Computed values

formula; space group; theory; volume [Å³ per atom]; measured
Zr₂Sn₂S₇Se; Cm; r²SCAN; 24.3; -
CsGeO6Br; P312; MACE-MPA-0 (machine-learned potential); 16.8; -
AuAg4; I4/mmm; EAM (force field); 17.0; -
rock-salt PbTe; Fm-3m; rSCAN; 34.8; volume = 33.90 Å³/atom (diffraction)